DFT results

ordered GaP0.5As0.5 (P3m1, No. 156)
functional: GW (G0W0 from PBE)
theoretical electronic band gap: 1.56 eV
experimental value: GaP0.5As0.5 (alloy, F-43m): band gap 2.0 eV (300 K)

Si2GeO6 (C222), at 5 GPa
functional: GGA-PBEsol
theoretical electronic band gap: 4.78 eV

Zn4HgSe4Te (Imm2, No. 44), -2.4% equibiaxial strain in (001)
functional: HSE06
theoretical electronic band gap: 1.26 eV

TiLaSbO6 (P312, No. 149)
functional: GW (G0W0 from PBE)
theoretical electronic band gap: 4.57 eV

Cd2MgTe3 (P3m1, No. 156), under uniaxial strain of +2.4% in the [11-20] direction, other dimensions fixed
functional: GGA-PBEsol
theoretical electronic band gap: 0.89 eV

H2CdGeO4 (Pm), -2% biaxial strain in the (001) plane
functional: GGA-PBEsol
theoretical electronic band gap: 1.41 eV

AlNi6Au (P4/mmm, No. 123)
functional: revTPSS
theoretical electronic band gap: 0.00 eV

Sn3S2Se (C2/m), +1% uniaxial strain along [001]
functional: optB88-vdW
theoretical electronic band gap: 0.28 eV

wurtzite BeTe (P63mc, No. 186), -2.4% equibiaxial strain in (0001)
functional: GW (G0W0 from LDA)
theoretical electronic band gap: 2.85 eV
experimental value: unstrained BeTe (F-43m): band gap 2.8 eV (indirect)

AgIr (P-6m2, No. 187), cell parameters taken from CoAg
functional: r²SCAN
theoretical electronic band gap: 0.00 eV

10H-ZnS (P63mc, No. 186)
functional: PW91
theoretical electronic band gap: 2.20 eV
experimental value: ZnS (sphalerite, F-43m): band gap 3.6 eV

ordered AlP0.5As0.5 (R3m, No. 160), +1% [0001] uniaxial strain
functional: GW (G0W0 from PBE)
theoretical electronic band gap: 2.01 eV

Cs2ZrF4Br2 (P4/mmm), +2% uniaxial strain along [001], other dimensions held
functional: GGA-PBE
theoretical electronic band gap: 0.00 eV

cubic BaSnO3 (Pm-3m), +3% biaxial strain in the (111) plane
functional: WC
remark: doubtful: the gap is so narrow that the bands may be crossed or inverted
theoretical electronic band gap: 0.13 eV
experimental value: unstrained BaSnO3 (cubic perovskite, Pm-3m): band gap 2.99 eV (single crystal, 297 K, indirect, optical transmission)

ZrSiGe2O8 (P-1, No. 2)
functional: HSE06@PBE
theoretical electronic band gap: 3.84 eV

MoCrO6, freestanding sheet, under an in-plane biaxial strain of +1%
functional: LDA
theoretical electronic band gap: 1.10 eV

Pt, at 4 gigapascals
functional: LAK
theoretical electronic band gap: 0.00 eV
experimental value: Pt (Fm-3m) at ambient pressure: band gap 0 eV (a metal, no gap)

TiZrHf2O8 (C222, No. 21)
functional: PW91
theoretical electronic band gap: 2.99 eV

MgZnO2 (Cm), Cm order
functional: LDA
theoretical electronic band gap: 2.06 eV
experimental value: Mg0.5Zn0.5O (alloy): band gap 4.5 eV (film)

MgGeTi2O6 (R3, No. 146), +3% equibiaxial strain in (11-20)
functional: HSE06
theoretical electronic band gap: 2.61 eV

PbFCl-type ZrOS, +1% equibiaxial strain in (001)
functional: GW (G0W0 from PBE)
theoretical electronic band gap: 1.88 eV

beta-WSi2, +2% equibiaxial strain in (11-20)
functional: LDA
remark: doubtful: the gap is so narrow that the bands may be crossed or inverted
theoretical electronic band gap: 0.02 eV
experimental value: WSi2 (hexagonal, P6222): band gap 0.4 eV (film, from temperature dependence of resistivity, resistivity versus temperature)

PbSnMoO6 (P312)
functional: GGA-PBEsol
theoretical electronic band gap: 0.75 eV

NaAgO (I4/mmm)
functional: GGA-PBEsol
theoretical electronic band gap: 1.30 eV

SnSi2O6 (C222, No. 21), cell parameters taken from GeSi2O6
functional: GGA-PBE
theoretical electronic band gap: 3.44 eV

TiGeSi (F222, No. 22), -1.5% [100] uniaxial strain
functional: GGA-PBEsol
theoretical electronic band gap: 0.00 eV

YTaO4 (P2/c)
functional: HSE06
theoretical electronic band gap: 5.71 eV
experimental value: optical gap 5.1 eV (at an unstated temperature, from absorption and luminescence, on a powder)

Fe3VN (Pm-3m, No. 221)
functional: revPBE
remark: doubtful
theoretical electronic band gap: 0.00 eV

Fe2C (Pnnm, No. 58), +1.5% equibiaxial strain in (100)
functional: BLYP
theoretical electronic band gap: 0.00 eV

AlSc2N3 (P-3m1)
functional: GW (G0W0 from PBEsol)
theoretical electronic band gap: 1.43 eV

WS3 (Pm-3m, No. 221), +2.4% equibiaxial strain in (111)
functional: rev-vdW-DF2
theoretical electronic band gap: 0.00 eV

γ-Sn3N4
functional: GGA-PBEsol
theoretical electronic band gap: 0.49 eV
experimental value: band gap 1.6 eV (γ, spinel, direct, approximate)